DFT results

DFT-PBE run on hexagonal Y3NiAlS7 (P6_3, no. 173), (0001) biaxial strain, ε = +1% (remark: doubtful) finished: c = 6.061 Å, min. Ni–1NN distance = 2.432 Å, d_max from Ni to its first coordination shell = 2.453 Å, out-of-plane strain normal to (0001) = -0.975 %
DFT-PBE run on rhombohedral ordered PbS0.5Se0.5 (R-3m, no. 166), (11-20) biaxial strain, ε = +3% finished: c = 21.81 Å, mass density = 7.361 g/cc, mean nearest-neighbour distance = 3.047 Å, min. Pb–1NN distance = 3.024 Å, d_max from Pb to its first coordination shell = 3.171 Å, out-of-plane strain normal to (11-20) = -2.119 %
rVV10 run on tetragonal MgO (magnesium oxide) (P4/mmm, no. 123) (remark: doubtful) finished: c = 3.966 Å
DFT-PBEsol run on PrBi2O4I (P4/mmm), -0.5% uniaxial strain along [100] finished: c = 9.458 Å, mass density = 8.416 g/cc, mean nearest-neighbour distance = 2.441 Å, min. Bi–1NN distance = 2.251 Å, d_max from Bi to its first coordination shell = 2.259 Å, mean ε_trans = 0.186 % [experimental value: unstrained PrBi2O4I (P4/mmm): a = 3.969, c = 9.619 Å (diffraction)]
DFT-PBEsol run on β-silicon nitride, (10-10) biaxial strain, ε = +0.5% finished: c = 2.934 Å, mass density = 3.132 g/cc, mean nearest-neighbour distance = 1.744 Å, min. Si–1NN distance = 1.739 Å, d_max from Si to its first coordination shell = 1.751 Å, out-of-plane strain normal to (10-10) = -0.380 % [experimental value: unstrained Si3N4 (β, P63/m): density 3.1 g/cm³ (ceramic, hot-pressed); unstrained Si3N4 (β, hexagonal, P63/m): a = 7.604, c = 2.908 Å]
DFT (r2SCAN) run on hexagonal Hf3Al3C5 (P6_3/mmc, no. 194), (10-10) biaxial strain, ε = +2% finished: c = 27.90 Å, mass density = 8.376 g/cc, mean nearest-neighbour distance = 2.130 Å, min. C–1NN distance = 1.920 Å, d_max from C to its first coordination shell = 2.380 Å, out-of-plane strain normal to (10-10) = -0.899 %
DFT-PBE run on rhombohedral La3ScO6 (R-3, no. 148), (11-20) biaxial strain, ε = -1% finished: c = 11.39 Å, mass density = 5.592 g/cc, mean nearest-neighbour distance = 2.225 Å, min. La–1NN distance = 2.369 Å, d_max from La to its first coordination shell = 2.511 Å, out-of-plane strain normal to (11-20) = 0.932 %
DFT (r2SCAN) run on tetragonal Ca3LaGe8 (P-4m2, no. 115), (100) biaxial strain, ε = +0.5% finished: c = 13.92 Å, mass density = 4.903 g/cc, mean nearest-neighbour distance = 2.672 Å, min. Ca–1NN distance = 3.158 Å, d_max from Ca to its first coordination shell = 3.429 Å
DFT-PBEsol run on tetragonal ordered Hf0.4Ti0.6N (I4/mmm, no. 139), uniaxial strain ∥ [100]: +1.5% finished: c = 21.60 Å, mass density = 9.184 g/cc, mean nearest-neighbour distance = 2.099 Å, min. Ti–1NN distance = 2.033 Å, d_max from Ti to its first coordination shell = 2.237 Å, mean ε_trans = -0.371 %
DFT (r2SCAN) run on tetragonal Th3Si2 (P4/mbm, no. 127), (100) biaxial strain, ε = +2% finished: c = 4.252 Å, mass density = 9.460 g/cc, mean nearest-neighbour distance = 2.887 Å, min. Th–1NN distance = 3.134 Å, d_max from Th to its first coordination shell = 3.620 Å, out-of-plane strain normal to (100) = -1.322 % [experimental value: unstrained Th3Si2 (P4/mbm): density 9.79 g/cm³ (X-ray); unstrained Th3Si2 (tetragonal, P4/mbm): a = 7.841, c = 4.166 Å]
DFT-PBEsol run on GeSi3O8 (P-4), +2% uniaxial strain along [100] finished: c = 7.382 Å, mass density = 2.521 g/cc, mean nearest-neighbour distance = 1.635 Å, min. Ge–1NN distance = 1.734 Å, d_max from Ge to its first coordination shell = 1.736 Å, mean ε_trans = 0.104 %
DFT-PBE run on hcp ruthenium (P6_3/mmc, no. 194), (10-10) biaxial strain, ε = -1.5% finished: c = 4.231 Å, mass density = 12.45 g/cc, mean nearest-neighbour distance = 2.630 Å, min. Ru–1NN distance = 2.630 Å, d_max from Ru to its first coordination shell = 2.730 Å, out-of-plane strain normal to (10-10) = 1.021 % [experimental value: unstrained Ru (hcp, P63/mmc): a = 2.699, c = 4.273 Å, density 12.2 g/cm³ (293 K)]
DFT (r2SCAN) run on trigonal HgZn2SeTe2 (P3m1, no. 156), (10-10) biaxial strain, ε = +1.5% finished: c = 10.75 Å, mass density = 6.287 g/cc, mean nearest-neighbour distance = 2.597 Å, min. Hg–1NN distance = 2.696 Å, d_max from Hg to its first coordination shell = 2.838 Å, out-of-plane strain normal to (10-10) = -1.269 %
DFT-PBE run on monoclinic Ti2ZrMoSi4 (Pm, no. 6), uniaxial strain ∥ [001]: -2% finished: c = 6.443 Å, mean nearest-neighbour distance = 2.509 Å, min. Zr–1NN distance = 2.619 Å, d_max from Zr to its first coordination shell = 2.821 Å
DFT-PBE run on hexagonal NaFeN (P6_3mc, no. 186), (10-10) biaxial strain, ε = -1% finished: c = 9.773 Å, mass density = 4.040 g/cc, mean nearest-neighbour distance = 2.056 Å, min. Fe–1NN distance = 1.793 Å, d_max from Fe to its first coordination shell = 1.798 Å, out-of-plane strain normal to (10-10) = 0.619 %
PBE+D3(BJ) run on tetragonal PbF4 (lead tetrafluoride) (I4/mmm, no. 139) (remark: doubtful) finished: c = 8.206 Å, min. F–1NN distance = 1.982 Å [experimental value: a = 4.247, c = 8.028 Å]
DFT-PBE run on tetragonal Li2ZnSnS4 (I-42m, no. 121), uniaxial strain ∥ [100]: +0.75% finished: c = 11.54 Å, mass density = 3.124 g/cc, mean nearest-neighbour distance = 2.396 Å, min. Sn–1NN distance = 2.437 Å, d_max from Sn to its first coordination shell = 2.437 Å, mean ε_trans = -0.318 % [experimental value: unstrained Li2ZnSnS4 (phase not stated): density 3.173 g/cm³ (calculated from X-ray cell)]
DFT-PBEsol run on SiO2 (P6222), +1.2% biaxial strain in the (10-10) plane finished: c = 5.655 Å, mass density = 2.346 g/cc, mean nearest-neighbour distance = 1.629 Å, min. Si–1NN distance = 1.628 Å, d_max from Si to its first coordination shell = 1.633 Å, out-of-plane strain normal to (10-10) = -1.272 % [experimental value: unstrained SiO2 (β-quartz, P6222): a = 5.01, c = 5.446 Å, density 2.533 g/cm³]
DFT-PBEsol run on RuNiAl4 (R-3m), +1% biaxial strain in the (10-10) plane finished: c = 20.30 Å, mass density = 4.672 g/cc, mean nearest-neighbour distance = 2.466 Å, min. Ru–1NN distance = 2.490 Å, d_max from Ru to its first coordination shell = 2.564 Å, out-of-plane strain normal to (10-10) = -1.055 %
DFT-PBEsol run on Sc3AlN4 (R-3m), +0.75% biaxial strain in the (10-10) plane finished: c = 30.39 Å, mass density = 4.286 g/cc, mean nearest-neighbour distance = 2.169 Å, min. Al–1NN distance = 2.101 Å, d_max from Al to its first coordination shell = 2.131 Å, out-of-plane strain normal to (10-10) = -0.378 %
DFT-PBEsol run on tetragonal ZrTi2N2O (I4mm, no. 107), (100) biaxial strain, ε = +0.5% finished: c = 13.01 Å, mass density = 6.161 g/cc, mean nearest-neighbour distance = 2.107 Å, min. O–1NN distance = 2.141 Å, d_max from O to its first coordination shell = 2.287 Å, out-of-plane strain normal to (100) = -0.398 %
DFT-PBE run on L10 AuAg (P4/mmm), +1.5% uniaxial strain along [100] finished: c = 4.168 Å, mass density = 14.16 g/cc, mean nearest-neighbour distance = 2.903 Å, min. Au–1NN distance = 2.903 Å, d_max from Au to its first coordination shell = 2.953 Å, mean ε_trans = -0.607 %
DFT (LDA) run on rhombohedral ordered Cd0.5Zn0.5SnO3 (R3, no. 146), (10-10) biaxial strain, ε = +1.5% finished: c = 14.43 Å, mass density = 7.056 g/cc, mean nearest-neighbour distance = 2.050 Å, min. O–1NN distance = 2.025 Å, d_max from O to its first coordination shell = 2.325 Å, out-of-plane strain normal to (10-10) = -1.323 %
DFT-PBEsol run on tetragonal Ba2CaWS6 (I4/m, no. 87), (100) biaxial strain, ε = +2% finished: c = 10.46 Å, mass density = 4.626 g/cc, mean nearest-neighbour distance = 2.563 Å, min. Ba–1NN distance = 3.149 Å, d_max from Ba to its first coordination shell = 3.518 Å, out-of-plane strain normal to (100) = -2.011 %
DFT (r2SCAN) run on tetragonal Pt2NI (P-4m2, no. 115) (remark: doubtful) finished: c = 6.455 Å, average of the 4 shortest interatomic distances from the I site = 2.648 Å
DFT-PBE run on rhombohedral ordered Hf0.6Ti0.4N (R-3m, no. 166), uniaxial strain ∥ [11-20]: -1% finished: c = 38.36 Å, mass density = 10.69 g/cc, mean nearest-neighbour distance = 2.199 Å, min. Ti–1NN distance = 2.169 Å, d_max from Ti to its first coordination shell = 2.199 Å, mean ε_trans = 0.254 %
DFT-PBE run on orthorhombic TiSnAs2Te2 (Imm2, no. 44) (remark: doubtful) finished: c = 13.91 Å
DFT-PBEsol run on rhombohedral ScIn2GaO6 (R3, no. 146), uniaxial strain ∥ [1-100]: +1% finished: c = 14.16 Å, mass density = 6.277 g/cc, mean nearest-neighbour distance = 2.029 Å, min. Sc–1NN distance = 2.045 Å, d_max from Sc to its first coordination shell = 2.191 Å, mean ε_trans = -0.366 %
DFT-PBEsol run on tetragonal K2Si2O5 (potassium disilicate) (I4_1/a, no. 88), (110) biaxial strain, ε = -2% finished: c = 7.536 Å, mass density = 2.445 g/cc, mean nearest-neighbour distance = 1.821 Å, min. K–1NN distance = 2.559 Å, d_max from K to its first coordination shell = 2.598 Å, out-of-plane strain normal to (110) = 2.981 % [experimental value: unstrained K2Si2O5 (amorphous): density 2.468 g/cm³]
DFT-PBEsol run on tetragonal Ce2BiO2 (I4/mmm, no. 139), (100) biaxial strain, ε = -3% finished: c = 12.39 Å, mass density = 8.921 g/cc, mean nearest-neighbour distance = 2.496 Å, min. O–1NN distance = 2.271 Å, d_max from O to its first coordination shell = 2.334 Å, out-of-plane strain normal to (100) = 2.266 % [experimental value: unstrained Ce2BiO2 (I4/mmm): a = 4.034, c = 13.736 Å (diffraction)]
r²SCAN+D3(BJ) run on hexagonal SbI3 (antimony triiodide) (P6_3, no. 173), uniaxial strain ∥ [11-20]: -2.4% finished: c = 7.240 Å, mass density = 4.849 g/cc, mean nearest-neighbour distance = 2.803 Å, min. I–1NN distance = 2.800 Å, d_max from I to its first coordination shell = 3.463 Å, mean ε_trans = 0.685 % [experimental value: unstrained SbI3 (hexagonal, R-3): density 4.917 g/cm³ (290 K)]
DFT-PBEsol run on tetragonal ordered Ba0.5Sr0.5HfO3 (P4/mmm, no. 123), uniaxial strain ∥ [100]: +1.6% finished: c = 8.226 Å, mass density = 7.939 g/cc, mean nearest-neighbour distance = 2.228 Å, min. Ba–1NN distance = 2.936 Å, d_max from Ba to its first coordination shell = 2.970 Å, mean ε_trans = -0.290 %